Calculated properties

| crystal | space group | system | lab value | theory | remark | result |
|---|---|---|---|---|---|---|
| CsRb3SeTe | I212121 | - | - | N12 | - | hole mass (harmonic mean over directions) 2.290 m_e; shear modulus (Hill average) 5.22 GPa; Young's modulus (Hill average) 13.65 GPa; highest zone-centre vibration of the computed cell 91.32 cm⁻¹; energy of mixing from CsRb3Te2 and CsRb3Se2 in the P-4m2 structure 5.757 meV/atom; Poisson's ratio (Hill average) 0.306 |
| In2Mg2O5 | R3m | uniaxial strain ε = -1.5% along [0001] | - | TASK | - | computed smallest direct gap 3.194 eV |
| CaNbO3 | R-3c | - | - | SevenNet-0 (machine-learned potential) | - | highest zone-centre vibration of the computed cell 668.2 cm⁻¹ |
| Be2Se4TeZn3 | R3m | (11-20) plane strained biaxially by -3% | - | r2SCAN | - | computed band gap 2.11 eV |
| Ir3Si | P4/mmm | - | - | PBEsol | without LO-TO splitting | highest zone-center phonon frequency 382 cm⁻¹ |
| AgCuS4TiZn | I-4 | - | - | r2SCAN | - | volume 20.2 Å³ per atom |
| Pt3S3SeTe2 | P3m1 | (0001) plane strained biaxially by -1.2% | - | rVV10 | without LO-TO splitting | highest zone-center phonon frequency 291 cm⁻¹ |
| AlBGaP3 | C2221 | - | - | LDA | - | volume 16.5 Å³ per atom |
| C4Ge3Pb | Pm | - | - | PET-OMAD-S (machine-learned potential) | - | formation energy 0.88 eV per atom |
| Ba2O6SnZr | Fm-3m | - | BaZr0.5Sn0.5O3 (alloy, Pm-3m): band gap = 4.2 eV (UV-vis diffuse reflectance at room temperature) | WC | - | computed band gap 3.70 eV |
| LuZr3 | Pmm2 | - | - | r2SCAN | - | resistivity at 300 K 55.3 μΩ cm |
| Ge3S2Se2Sn | R3m | -1.5% (0001) biaxial strain, out-of-plane dimension fixed | - | r2SCAN | doubtful: it relaxed to a cell whose proportions differ from the given one's by over 8%; without LO-TO splitting | highest zone-center phonon frequency 280 cm⁻¹ |
| ordered Sn0.5Ge0.5P | I-42d | - | - | PBEsol | without LO-TO splitting | highest zone-center phonon frequency 349 cm⁻¹ |
| BiLaMnO6 | P312 | - | - | B1WC | not the ground state | computed band gap 2.98 eV |
| Cd2S2Se3TeZn4 | C2 | - | - | HSE06 | - | computed band gap 1.92 eV |
| MoNbV6 | Amm2 | - | - | vdW-DF2 | - | computed band gap 0.00 eV |
| ordered In0.75Al0.25P | Pm | - | - | PBEsol | without LO-TO splitting | highest zone-center phonon frequency 411 cm⁻¹ |
| CO2 | R-3c | - | - | rVV10 | - | lowest optical phonon at the zone centre (negative if imaginary) 27.55 cm⁻¹ |
| CMoN5Ta5 | P3m1 | - | - | BEEF-vdW | - | volume 11.0 Å³ per atom |
| BaO4Ra3 | Cmmm | - | - | optB86b-vdW | doubtful | mean electron effective mass 0.50 electron masses |
| Pb5S6Zn | P-3m1 | - | - | MGGAC | - | hole mass (harmonic mean over directions) 0.193 m_e |
| LaRbSe2 | R-3m | - | volume = 33.60 Å³/atom (153 K, diffraction) | MS2 | - | volume 34.0 Å³ per atom |
| CuSSe2SnY | Cc | (100) plane strained biaxially by -1.2% | - | PBEsol | - | energy relative to the unstrained cell 2.041 meV/atom; mean in-plane stress, positive in tension -1.248 GPa |
| MoPt4 | I4/m | (001) plane strained biaxially by +0.5% | - | BLYP | - | computed band gap 0.00 eV |